Simulation summary

According to r²SCAN+U, monoclinic LiVO(CO₃) (P2₁/c) has an energy above hull of 41 meV/atom and a density of 3.33 g/cm³. At the DFT (r2SCAN) level, cubic Y₆Mg₂₃Te (Fm3̄m) shows a permittivity at 633 nm (ε1) of -9.6 and a permittivity at 633 nm (ε2) of 22. According to DFT (r2SCAN), tetragonal Zr₂AuZn₂ (P4/mbm) has a mean interband ε2 from 800 to 2500 nm of 29. At the DFT (r2SCAN) level, monoclinic SrYb₂(PO₄)₂·2H₂O (C2/m) shows a states at the Fermi level of 0.17 per eV per atom. According to DFT (r2SCAN), GdTaO4 (P2/c) has a mean electron mass of 2.40 electron masses. At the r²SCAN+U+rVV10 level, Ti2Br3Cl3 (Pm) shows a largest spin moment within a sphere of 0.75 μB and a best other order less best altermagnet of -0.2 meV per magnetic atom. At the DFT (r2SCAN) level, tetragonal NiIrSn₄ (P4/mmm) shows a resistivity times mean free path along worst axis of 21.9 ×10⁻¹⁶ Ω m². At the r²SCAN+rVV10 level, trigonal K₃AgCu₂Br₈ (P3̄m1) shows a net moment of 0.00 μB per atom. According to DFT (r2SCAN), ScIn2Sn (P4/mmm) has a states at the Fermi level of 0.45 per eV per atom. According to r²SCAN+rVV10, rhombohedral GaGePo (R3̄m) has an energy of formation of -0.15 eV per atom. According to DFT (r2SCAN), tetragonal CaIrGe₂Si (I4mm) has a field gradient Vzz (Ca) of 1.10 ×10²¹ V/m², a field gradient's asymmetry (Ca) of 0.00, a quadrupole coupling size (Ca) of 1.08 MHz, a highest NQR line (Ca) of 0.232 MHz, a field gradient Vzz (Ge) of 15.3 ×10²¹ V/m² and a field gradient's asymmetry (Ge) of 0.10. At the r²SCAN+rVV10 level, monoclinic Rb₂NpI₄Cl₂ (C2/m) shows a sizes of spin moments (with spin-orbit coupling, Np) of 2.77 μB. At the r²SCAN+U level, Ca3Fe2Ge3O12 (Ia-3d) shows an electron density of states mass of 4.4 m_e, an effective density of conduction states at 300 K of 2.3e+20 per cm³, a distance to the next conduction band of its spin of 0.00 eV, a hole mass of 20 m_e, a hole density of states mass of 15 m_e and an effective density of valence states at 300 K of 1.4e+21 per cm³. At the r²SCAN+rVV10 level, tetragonal NaMnBi (P4/nmm) shows a largest spin moment within a sphere of 4.25 μB. In experiments on it, the ordered moment is 4.5 μB (powder, for Mn, 16 K, neutron diffraction). According to r²SCAN+rVV10, KSn2Se4 (Cm) has a bulk over shear modulus of 2.05, a longitudinal sound speed of 2.72 km/s, a transverse sound speed of 1.48 km/s, a mean sound speed of 1.65 km/s, a Debye temperature of 154 K and a minimum lattice thermal conductivity of 0.31 W/(m K). At the r²SCAN+rVV10 level, monoclinic C₆H₁₀Cl₄N₂Pt (P2₁/c) shows a mean electron mass of 27.00 electron masses. According to DFT (r2SCAN), Ba2AuZn3Sn4 (P-4m2) has a field gradient Vzz (Ba) of -2.15 ×10²¹ V/m², a field gradient's asymmetry (Ba) of 0.75, a quadrupole coupling size (Ba) of 12.3 MHz and a highest NQR line (Ba) of 6.68 MHz. According to r²SCAN with spin–orbit coupling, trigonal ScPaGeO₆ (P3̄1c) has a valence spin splitting of 0.00 meV, a valence spin splitting coefficient α of 0.00 eV Å, a conduction spin splitting of 0.00 meV and a conduction spin splitting coefficient α of 0.00 eV Å. At the hybrid DFT (HSE06) level, Sr3WO6 (P21/c) shows a calculated band gap of 4.55 eV. At the r²SCAN+rVV10 level, C8H24F6N7NiP (P-1) shows an electrons per atom (filled shells, Ni 3d) of 8.3, a band centre from the valence band top (filled shells, Ni 3d) of -1.70 eV, an electrons per atom (filled shells, C 2p) of 3.0, a band centre from the valence band top (filled shells, C 2p) of -5.94 eV, an electrons per atom (filled shells, P 3p) of 0.8 and a band centre from the valence band top (filled shells, P 3p) of -9.54 eV. According to DFT (r2SCAN), CaTi2S4 (P-1) has a states at the Fermi level of 0.20 per eV per atom. According to DFT (r2SCAN), hexagonal SnP₃O₉ (P6̄c2) has a volume of 15.6 Å³ per atom. According to r²SCAN+rVV10, monoclinic AcCuUS₅ (C2/c) has a nearest neighbours (Cu–S) of 2.27 Å, a nearest neighbours (U–S) of 2.51 Å and a nearest neighbours (Ac–S) of 2.97 Å. According to DFT (r2SCAN), tetragonal MgIr₂Sn (P4/mmm) has a permittivity at 633 nm (ε1) of 0.49 and a permittivity at 633 nm (ε2) of 13.